## monoclinic GaAl3B2P6 [#5]
CAM-B3LYP results
theoretical maximum gap around the Fermi energy: 4.433 eV
theoretical energy separation between the highest filled and lowest empty states: 4.433 eV

## rhombohedral gallium monosulfide [#166], sodium on the gallium site (Na_Ga), 1 in every 14 substituted
B3LYP results
theoretical maximum gap around the Fermi energy: 1.966 eV
theoretical energy separation between the highest filled and lowest empty states: 1.966 eV
experiment: GaS (3-layer polytype, R-3m): band gap 2.55 eV (film, room-temperature photoluminescence)

## Ag2HgSnSe2Te2 [C2], Cu substituting for Ag, 1 in 8
HISS results
theoretical maximum gap around the Fermi energy: 0.766 eV
theoretical energy separation between the highest filled and lowest empty states: 0.766 eV

## monoclinic aluminium orthovanadate [#13], magnesium on the aluminum site (Mg_Al), 1 in every 4 substituted
DFT-LDA results
remark: doubtful
theoretical maximum gap around the Fermi energy: 1.260 eV

## Zn4SSeTe2 [R3m]
HSE06 hybrid DFT results
theoretical maximum gap around the Fermi energy: 1.341 eV
theoretical energy separation between the highest filled and lowest empty states: 1.341 eV

## cubic potassium metatantalate, neutral native oxygen interstitial (O_i), 40 atoms per supercell
DFT (PBEsol) results
theoretical maximum gap around the Fermi energy: 1.776 eV
theoretical energy separation between the highest filled and lowest empty states: 1.776 eV
experiment: undoped KTaO3 (perovskite, Pm-3m): band gap 3.5 eV (approximate)

## monoclinic Be2Si2P3As [#5], germanium on the silicon site (Ge_Si), 1 in every 16 substituted
r2SCAN+SOC results
theoretical maximum gap around the Fermi energy: 1.217 eV
theoretical energy separation between the highest filled and lowest empty states: 1.217 eV

## tetragonal Rb2TaSCl5 [#107], neutral tantalum monovacancy (V_Ta), 36 atoms per supercell
HSE06 hybrid DFT results
theoretical maximum gap around the Fermi energy: 2.004 eV
theoretical energy separation between the highest filled and lowest empty states: 2.004 eV
total spin moment m_s of the cell: 1 Bohr magnetons
largest atomic spin magnetic moment: 0.427 Bohr magnetons